Calculated properties

r²SCAN shifted to the HSE06 gap gives CaBiIn₂O₆ (R3, No. 146) a refractive index at long wavelengths of 2.35, an electronic permittivity of 5.51, a refractive index at 589 nm of 2.28, a birefringence at long wavelengths of 0.057, a birefringence at 589 nm of 0.444 and an onset of direct absorption at 1 per μm of 1.22 eV.
r²SCAN+rVV10 shifted to the HSE06 gap predicts that InPS₄ (P2₁/c, No. 14) has a refractive index at long wavelengths of 2.30, an electronic permittivity of 5.28, a refractive index at 589 nm of 2.40, a birefringence at long wavelengths of 0.152, a birefringence at 589 nm of 0.176 and a Abbe number of 16. When InPS4 (I-4) is measured, the refractive index is 2.4518 (at 577 nm, along c).
r²SCAN shifted to the HSE06 gap predicts that Na₂CaZrO₄ (P2/m, No. 10) has a refractive index at long wavelengths of 1.83, an electronic permittivity of 3.34, a refractive index at 589 nm of 1.86, a birefringence at long wavelengths of 0.127, a birefringence at 589 nm of 0.138 and a Abbe number of 38.
r²SCAN+rVV10 shifted to the HSE06 gap gives Cs₃TlZn₂Br₈ (P3̄m1, No. 164) a refractive index at long wavelengths of 1.81, an electronic permittivity of 3.26, a refractive index at 589 nm of 1.86, a birefringence at long wavelengths of 0.060, a birefringence at 589 nm of 0.066 and a Abbe number of 23.
r²SCAN shifted to the HSE06 gap gives NaSr4Sb3O12 (P21/c) a refractive index at long wavelengths of 1.88, an electronic permittivity of 3.55, a refractive index at 589 nm of 1.92, a birefringence at long wavelengths of 0.008, a birefringence at 589 nm of 0.009 and a Abbe number of 37.
r²SCAN shifted to the HSE06 gap predicts that PbSnO₄ (Cmmm, No. 65) has a refractive index at long wavelengths of 2.20, an electronic permittivity of 4.83, a refractive index at 589 nm of 2.44, a birefringence at long wavelengths of 0.075, a birefringence at 589 nm of 0.167 and an onset of direct absorption at 1 per μm of 1.96 eV.
r²SCAN+rVV10 shifted to the HSE06 gap predicts that 3R-MoTe2 (R3m) has a refractive index at long wavelengths of 3.87, an electronic permittivity of 15.0, a refractive index at 589 nm of 4.75, a birefringence at long wavelengths of 0.801, a birefringence at 589 nm of 0.954 and an onset of direct absorption at 1 per μm of 1.48 eV. Measurements on MoTe2 (2H, P63/mmc) find a refractive index of 4.9 (single crystal, in the basal plane, 77 K, long-wavelength limit, n-type) and an electronic permittivity of 8.4 (along c, from reflectance at 1.6 um, at liquid-nitrogen temperature). Measurements on MoTe2 (P63/mmc) find a size of the birefringence of 1.54 (roughly, negative, for light of 1,550 nm, by spectroscopic ellipsometry, on exfoliated multilayer flakes).
r²SCAN+U shifted to the HSE06 gap gives MnFe₂(PO₄)₃ (C2/c, No. 15) a refractive index at long wavelengths of 1.90, an electronic permittivity of 3.60, a refractive index at 589 nm of 2.07, a birefringence at long wavelengths of 0.195, a birefringence at 589 nm of 0.356 and an onset of direct absorption at 1 per μm of 2.32 eV.
r²SCAN+rVV10 shifted to the HSE06 gap predicts that US₂Br₂ (C2/m, No. 12) has a refractive index at long wavelengths of 2.10, an electronic permittivity of 4.43, a refractive index at 589 nm of 2.19, a birefringence at long wavelengths of 0.133, a birefringence at 589 nm of 0.175 and an onset of direct absorption at 1 per μm of 2.74 eV.
r²SCAN+U shifted to the HSE06 gap gives Fr₂AgFeF₆ (Fm3̄m, No. 225) a refractive index at long wavelengths of 1.65, an electronic permittivity of 2.74, a refractive index at 589 nm of 1.68, a Abbe number of 44, an onset of direct absorption at 1 per μm of 4.89 eV and a calculated onset above band gap of 0.85 eV.
r²SCAN+rVV10 shifted to the HSE06 gap predicts that C₁₃H₁₄O₄ (P1̄, No. 2) has a refractive index at long wavelengths of 1.61, an electronic permittivity of 2.60, a refractive index at 589 nm of 1.63, a birefringence at long wavelengths of 0.128, a birefringence at 589 nm of 0.139 and a Abbe number of 49.
r²SCAN+U shifted to the HSE06 gap predicts that Mn(PO₄)F (P1̄, No. 2) has a refractive index at long wavelengths of 2.12, an electronic permittivity of 4.50, a refractive index at 589 nm of 2.49, a birefringence at long wavelengths of 0.280, a birefringence at 589 nm of 0.529 and an onset of direct absorption at 1 per μm of 2.08 eV.
r²SCAN shifted to the HSE06 gap predicts that NaBeF₃ (C2/c, No. 15) has a refractive index at long wavelengths of 1.33, an electronic permittivity of 1.77, a refractive index at 589 nm of 1.34, a birefringence at long wavelengths of 0.002, a birefringence at 589 nm of 0.002 and a Abbe number of 140.
r²SCAN+rVV10 shifted to the HSE06 gap predicts that C12H9ClN4OS (P-1) has a refractive index at long wavelengths of 1.88, an electronic permittivity of 3.53, a refractive index at 589 nm of 1.95, a birefringence at long wavelengths of 0.547, a birefringence at 589 nm of 0.637 and a Abbe number of 15.
r²SCAN+rVV10 shifted to the HSE06 gap gives NaLiAc₂Te₄ (P2/m, No. 10) a refractive index at long wavelengths of 2.54, an electronic permittivity of 6.47, a refractive index at 589 nm of 2.82, a birefringence at long wavelengths of 0.074, a birefringence at 589 nm of 0.094 and an onset of direct absorption at 1 per μm of 2.73 eV.
r²SCAN+rVV10 shifted to the HSE06 gap gives Rb4PoS (R-3m) a refractive index at long wavelengths of 1.90, an electronic permittivity of 3.60, a refractive index at 589 nm of 2.05, a birefringence at long wavelengths of 0.013, a birefringence at 589 nm of 0.001 and an onset of direct absorption at 1 per μm of 2.34 eV.
r²SCAN shifted to the HSE06 gap predicts that LaCuO₂ (P6₃/mmc, No. 194) has a refractive index at long wavelengths of 2.03, an electronic permittivity of 4.14, a refractive index at 589 nm of 2.11, a birefringence at long wavelengths of 0.118, a birefringence at 589 nm of 0.150 and a Abbe number of 17.
r²SCAN shifted to the HSE06 gap + SOC gives BiInF4 (I41/amd) a refractive index at long wavelengths of 2.01, an electronic permittivity of 4.04, a refractive index at 589 nm of 2.16, a birefringence at long wavelengths of 0.004, a birefringence at 589 nm of 0.001 and an onset of direct absorption at 1 per μm of 2.50 eV.
r²SCAN shifted to the HSE06 gap gives BaZrGe₃O₉ (P6̄c2, No. 188) a refractive index at long wavelengths of 1.72, an electronic permittivity of 2.97, a refractive index at 589 nm of 1.75, a birefringence at long wavelengths of 0.012, a birefringence at 589 nm of 0.014 and a Abbe number of 48.
r²SCAN shifted to the HSE06 gap predicts that FrPuSbO₆ (C2/m, No. 12) has a refractive index at long wavelengths of 2.08, an electronic permittivity of 4.31, a refractive index at 589 nm of 2.23, a birefringence at long wavelengths of 0.072, a birefringence at 589 nm of 0.175 and an onset of direct absorption at 1 per μm of 2.25 eV.
r²SCAN+rVV10 shifted to the HSE06 gap predicts that Sr₂HfS₄ (P2₁/m, No. 11) has a refractive index at long wavelengths of 2.20, an electronic permittivity of 4.85, a refractive index at 589 nm of 2.30, a birefringence at long wavelengths of 0.058, a birefringence at 589 nm of 0.062 and a Abbe number of 16.
r²SCAN+rVV10 shifted to the HSE06 gap gives IrI₂Cl (C2/m, No. 12) a refractive index at long wavelengths of 2.49, an electronic permittivity of 6.18, a refractive index at 589 nm of 2.71, a birefringence at long wavelengths of 0.357, a birefringence at 589 nm of 0.490 and an onset of direct absorption at 1 per μm of 2.72 eV.
r²SCAN+rVV10 shifted to the HSE06 gap predicts that LaPSe₄ (P2₁/m, No. 11) has a refractive index at long wavelengths of 2.52, an electronic permittivity of 6.33, a refractive index at 589 nm of 2.73, a birefringence at long wavelengths of 0.167, a birefringence at 589 nm of 0.228 and an onset of direct absorption at 1 per μm of 2.59 eV.
r²SCAN+rVV10 shifted to the HSE06 gap predicts that Na₂LaBiTe₄ (P2/m, No. 10) has a refractive index at long wavelengths of 3.03, an electronic permittivity of 9.20, a refractive index at 589 nm of 3.75, a birefringence at long wavelengths of 0.250, a birefringence at 589 nm of 0.568 and an onset of direct absorption at 1 per μm of 2.18 eV.
r²SCAN shifted to the HSE06 gap gives Pu₂Br₂F₃ (C2/m, No. 12) a refractive index at long wavelengths of 2.18, an electronic permittivity of 4.74, a refractive index at 589 nm of 2.16, a birefringence at long wavelengths of 0.602, a birefringence at 589 nm of 0.650 and an onset of direct absorption at 1 per μm of 1.61 eV.
r²SCAN shifted to the HSE06 gap gives CaPtGeO₆ (P3̄1c, No. 163) a refractive index at long wavelengths of 3.73, an electronic permittivity of 13.9, a refractive index at 589 nm of 1.42, a birefringence at long wavelengths of 1.381, a birefringence at 589 nm of 0.717 and an onset of direct absorption at 1 per μm of 0.77 eV.
r²SCAN shifted to the HSE06 gap predicts that LiEuPS₄ (I4₁/acd, No. 142) has a refractive index at long wavelengths of 2.08, an electronic permittivity of 4.31, a refractive index at 589 nm of 2.18, a birefringence at long wavelengths of 0.015, a birefringence at 589 nm of 0.029 and an onset of direct absorption at 1 per μm of 2.56 eV.
r²SCAN+rVV10 shifted to the HSE06 gap gives CsGdMnTe₃ (Cmcm, No. 63) a refractive index at long wavelengths of 2.50, an electronic permittivity of 6.26, a refractive index at 589 nm of 2.84, a birefringence at long wavelengths of 0.215, a birefringence at 589 nm of 0.423 and an onset of direct absorption at 1 per μm of 2.45 eV.
r²SCAN+rVV10 shifted to the HSE06 gap predicts that C₉H₁₆N₃O₅P (P1̄, No. 2) has a refractive index at long wavelengths of 1.67, an electronic permittivity of 2.77, a refractive index at 589 nm of 1.69, a birefringence at long wavelengths of 0.202, a birefringence at 589 nm of 0.227 and a Abbe number of 32.
r²SCAN shifted to the HSE06 gap gives Rb₂BeH₄ (Pnma, No. 62) a refractive index at long wavelengths of 1.63, an electronic permittivity of 2.67, a refractive index at 589 nm of 1.66, a birefringence at long wavelengths of 0.001, a birefringence at 589 nm of 0.001 and a Abbe number of 32.
r²SCAN+U shifted to the HSE06 gap predicts that Tl₂PbNiF₆ (Pmmn, No. 59) has a refractive index at long wavelengths of 1.84, an electronic permittivity of 3.38, a refractive index at 589 nm of 1.88, a birefringence at long wavelengths of 0.003, a birefringence at 589 nm of 0.002 and a Abbe number of 29.
r²SCAN shifted to the HSE06 gap predicts that kyawthuite (BiSbO4) (C2/c) has a refractive index at long wavelengths of 2.19, an electronic permittivity of 4.78, a refractive index at 589 nm of 2.26, a birefringence at long wavelengths of 0.076, a birefringence at 589 nm of 0.090 and a Abbe number of 23.